Computed values

With r²SCAN, we obtain for AlB2-type TaB₂ a volume of 9.1 Å³ per atom. In the lab, it shows a volume of 8.93 Å³/atom (diffraction).

Calculations on W8CoCuSi2 [P422] with SevenNet-0 (machine-learned potential) yield a volume of 14.5 Å³ per atom.

Calculations on Co [Im-3m] with PET-OMat-S (machine-learned potential) yield a volume of 11.0 Å³ per atom. Experiment gives Co (Fm-3m) a volume of 11.17 Å³/atom (diffraction).

With GFN1-xTB (tight binding), we obtain for Ga₆AlSb₂As₅ [Cm] a volume of 25.0 Å³ per atom.

With GGA-PBE, we obtain for zabuyelite (Li2CO3) [C2/c] (-1.5% biaxial strain in the (100) plane) a volume of 9.9 Å³ per atom. In experiments on unstrained Li2CO3 (C2/c), the volume is 9.74 Å³/atom (diffraction).

Calculations on Si [Ia-3] (biaxial ε_∥ = +1%, (001) plane) with GGA-PBE yield a volume of 18.7 Å³ per atom. As measured, unstrained Si (Ia-3) has a volume of 18.26 Å³/atom (diffraction).

With rigid-ion Morse (force field), we obtain for BaSrTi₂O₆ [P4/mmm] (under an applied pressure of 1.5 GPa) a volume of 12.3 Å³ per atom.

Calculations on In₃Ga₅Te₃Se₅ [P3m1] with r2SCAN+D3(BJ) yield a volume of 28.4 Å³ per atom.

With MACE-MPA-0 (machine-learned potential), we obtain for RbKCl2 [P4/mmm] (+0.5% uniaxial strain along [100]) a volume of 35.2 Å³ per atom.

With PET-OMat-S (machine-learned potential), we obtain for Ga2PSb [P-4m2] a volume of 25.2 Å³ per atom.

Calculations on PtNiGeSi [Pmn2₁] (biaxial ε_∥ = +2.4%, (001) plane) with PET-OMat-S (machine-learned potential) yield a volume of 14.9 Å³ per atom.

With Tersoff (force field), we obtain for SiO2 [P6322] a volume of 16.5 Å³ per atom. In the lab, SiO2 (P3221) shows a volume of 12.56 Å³/atom (298 K, diffraction).

With PET-MAD-S 1.6 (machine-learned potential), we obtain for MgCu₃S₂Se₂ [P3m1] a volume of 19.9 Å³ per atom.

Calculations on bcc Li with PBEsol+D3(BJ) yield a volume of 18.7 Å³ per atom. Experimentally, it has a volume of 21.61 Å³/atom (293 K, diffraction).

With GGA-PBE, we obtain for Sr₂HfTiO₆ [I4/m] (+1% [110] uniaxial strain) a volume of 13.1 Å³ per atom.

With rev-vdW-DF2, we obtain for HfZrSe₄ [C2/m] (biaxial ε_∥ = +1.5%, (100) plane) a volume of 26.0 Å³ per atom.

Calculations on MnFePtNi [Cmmm] with PET-OMat-S (machine-learned potential) yield a volume of 12.1 Å³ per atom.

Calculations on PdAg₇ [Pmm2] with GFN1-xTB (tight binding) yield a volume of 18.5 Å³ per atom.

With r²SCAN, we obtain for Ba₃WS₆ [Fm-3m] a volume of 29.0 Å³ per atom.

With MACE-MPA-0 (machine-learned potential), we obtain for HfZr2SnO8 [I-4] a volume of 11.7 Å³ per atom.

With r²SCAN, we obtain for γ′-Fe₄C (remark: doubtful) a volume of 11.0 Å³ per atom.

Calculations on Al₃As₂P [P3m1] with DFT-LDA yield a volume of 21.6 Å³ per atom.

Calculations on InGaAlSb₃ [P3m1] (+1% [1-100] uniaxial strain) with GGA-PBEsol yield a volume of 30.9 Å³ per atom.

Calculations on GaBN₂ [R3m] (under an applied pressure of 20 GPa) with GGA-PBEsol yield a volume of 8.0 Å³ per atom.

Calculations on trigonal Se [P3₂21] with optB88-vdW yield a volume of 26.9 Å³ per atom. When it is measured, the volume is 27.26 Å³/atom (diffraction).

Calculations on ScTaO₄ [P-4m2] with MACE-MPA-0 (machine-learned potential) yield a volume of 10.8 Å³ per atom.

With GGA-PBE, we obtain for HfTa₂Nb₂N₅ [R3m] a volume of 11.0 Å³ per atom.

Calculations on BaTiO₃ [C222₁] (biaxial ε_∥ = +1.6%, (001) plane) with rigid-ion Morse (force field) (remark: doubtful) yield a volume of 13.6 Å³ per atom. In experiments on unstrained BaTiO3 (R3m), the volume is 12.84 Å³/atom (diffraction).

Calculations on LiRuP [P-62m] with PET-OMat-S (machine-learned potential) yield a volume of 12.8 Å³ per atom.

With GGA-PBE, we obtain for K2YAuCl6 [Fm-3m] a volume of 30.7 Å³ per atom.

With MS2, we obtain for GeTiO3 [P4mm] a volume of 12.2 Å³ per atom.

Calculations on AlMoCo₆ [P-6m2] with GGA-PBE yield a volume of 11.5 Å³ per atom.